Calculated properties

Calculations on IrRhZnAl (F-43m, No. 216) with DFT-r2SCAN yield a density of states within about 0.2 eV of the Fermi level of 0.237 states/eV per atom, a mean Fermi velocity of 9.661 10⁵ m/s, a Drude plasma energy (mean over directions) of 6.655 eV and a resistivity times mean free path, ρλ (mean over directions) of 10.95 10⁻¹⁶ Ω m². Calculations on Cu2CdSiSe3Te (Cm) with PET-OMat-S (machine-learned potential) yield a formation energy of -0.32 eV per atom. With PET-MAD-S 1.6 (machine-learned potential), we obtain for RuIr2Zn6Pd3 (Cmmm, No. 65) a formation energy of -0.38 eV per atom. With vdW-DF2, we obtain for TlMgScCl6 (P312, No. 149) a bulk modulus of 21 GPa. With PET-MAD-S 1.6 (machine-learned potential), we obtain for Ca3SeTe2 (Immm, No. 71) a formation energy of -2.05 eV per atom. With HSE06+D3(BJ), we obtain for In2BiSbS2 (Cm) (-3% uniaxial strain along [010]) (remark: without LO-TO splitting) a highest zone-center phonon frequency of 288 cm⁻¹. Calculations on CdAlSiN3 (P21) (+1.5% biaxial strain in the (100) plane) with SevenNet-0 (machine-learned potential) (remark: without LO-TO splitting) yield a highest zone-center phonon frequency of 833 cm⁻¹. With DFT (LDA), we obtain for In3Al2NSb4 (R3m, No. 160) a density of states within about 0.2 eV of the Fermi level of 0.164 states/eV per atom. Calculations on Ti5Sn (Cmmm, No. 65) with DFT (LDA) yield a density of states within about 0.2 eV of the Fermi level of 1.241 states/eV per atom. Calculations on Mg3HgSe2Te2 (P3m1) with PET-OMat-S (machine-learned potential) yield a shear modulus (Hill average) of 13.24 GPa, a Young's modulus (Hill average) of 35.57 GPa, an elastic constant C11 of 58.67 GPa, an elastic constant C12 of 32.24 GPa, an elastic constant C13 of 25.07 GPa and an elastic constant C33 of 58.10 GPa. Calculations on Li6NO5I (F-43m, No. 216) with r²SCAN+D3(BJ)-ATM (remark: doubtful) yield a hole mass (harmonic mean over directions) of 2.924 m_e. With MS-PBEl, we obtain for Nb4Mn (I4/m) a density of states within about 0.2 eV of the Fermi level of 0.897 states/eV per atom. With rVV10, we obtain for orthorhombic bismuth sulfide ((100) in-plane biaxial strain of +0.75%) (remark: without LO-TO splitting) a highest zone-center phonon frequency of 278 cm⁻¹. Calculations on MgHfIr2 (Fm-3m, No. 225) with DFT-PBEsol yield a volume of 15.8 Å³ per atom. With TM, we obtain for YAgSn2S4 (P2/m, No. 10) a formation energy of -0.88 eV per atom. Calculations on strontium indium sulfide (I422, No. 97) with PET-MAD-S 1.6+D3(BJ) (machine-learned potential) yield a volume of 25.6 Å³ per atom. Experimentally, SrIn2S4 (Fddd) has a volume of 25.66 Å³/atom (diffraction). Calculations on HfNbTa2Ge2 (Cmcm, No. 63) with DFT-PBEsol yield a density of states within about 0.4 eV of the Fermi level of 0.471 states/eV per atom, a shear modulus (Hill average) of 63.98 GPa, a Young's modulus (Hill average) of 171.6 GPa, a highest zone-centre vibration of the computed cell of 270.9 cm⁻¹, a Poisson's ratio (Hill average) of 0.341 and a longitudinal speed of sound in a polycrystal of 4.625 km/s. With DFT-HSE06, we obtain for K2SiCl6 (Fm-3m) a calculated band gap of 4.63 eV. Calculations on cuprous chromite (Cmcm, No. 63) (pressure: 4.5 GPa) with MACE-MPA-0+D3(BJ) (machine-learned potential) (remark: doubtful: it relaxed to a cell whose proportions differ from the given one's by over 8%) yield a highest zone-centre vibration of the computed cell of 675.7 cm⁻¹. With DFT-PBEsol, we obtain for SrNiAuCd (R3m, No. 160) (constrained to the SrNiAuZn lattice) a lowest optical phonon at the zone centre (negative if imaginary) of 80.86 cm⁻¹. Calculations on zinc aluminate spinel (Fd-3m, No. 227) ((110) in-plane biaxial strain of -2%) with DFT-PBEsol yield a static dielectric constant of 8.6. In the lab, unstrained ZnAl2O4 (Fd-3m) shows a static permittivity of 8.6 (microwave dielectric measurement). Calculations on NiAs-type cobalt(II) sulfide (P63/mmc, No. 194) with DFT-r2SCAN yield a volume of 12.3 Å³ per atom. As measured, it has a volume of 12.66 Å³/atom (diffraction). Calculations on potassium hexafluoroarsenate (R-3, No. 148) (+3% strain applied along the [0001] axis) with PET-OMat-S (machine-learned potential) yield an energy relative to the unstrained cell of 1.014 meV/atom and a uniaxial stress, positive in tension of 0.659 GPa. Calculations on HgAlPSe (R3m, No. 160) with DFT-r2SCAN yield a volume of 24.1 Å³ per atom. Calculations on HfTaNb2Ge2 (I4mm, No. 107) with DFT-PBEsol yield a bulk modulus of 177 GPa. Calculations on L21 TiCu2Al with mBEEF yield a volume of 13.3 Å³ per atom. In the lab, it shows a volume of 13.66 Å³/atom (diffraction). With DFT (LDA), we obtain for GaInAsSb (P3m1, No. 156) ((11-20) in-plane biaxial strain of +0.75%) an energy relative to the unstrained cell of 1.169 meV/atom and a mean in-plane stress, positive in tension of 0.859 GPa. With DFT (LDA), we obtain for palladinite (palladium oxide) a volume of 11.9 Å³ per atom. Experimentally, it has a volume of 12.23 Å³/atom (diffraction). Calculations on NbCuNi6 (Cmmm) (at 8 GPa) with WC yield a density of states within about 0.2 eV of the Fermi level of 1.025 states/eV per atom. With DFT-HSE06, we obtain for Hf2TeSe (Pc, No. 7) an energy of mixing from HfSe and HfTe in the I41md structure of 62.99 meV/atom. With HSE06+D3, we obtain for γ-gallium selenide (R3m, No. 160) (applied [11-20]–[1-100] shear of +4.5%) (remark: without LO-TO splitting) a highest zone-center phonon frequency of 311 cm⁻¹. In the lab, unstrained GaSe (γ, R3m) shows a highest zone-centre phonon of 307.4 cm⁻¹ (single crystal, 298 K, A1 mode, Raman scattering). Calculations on Ba2SrCd2 (P-3m1, No. 164) with DFT-HSE06 yield an elastic constant C33 of 20.82 GPa, an elastic constant C44 of 10.29 GPa, a Poisson's ratio (Hill average) of 0.254, a longitudinal speed of sound in a polycrystal of 2.400 km/s, a transverse speed of sound in a polycrystal of 1.379 km/s and an elastic Debye temperature of 129.0 K.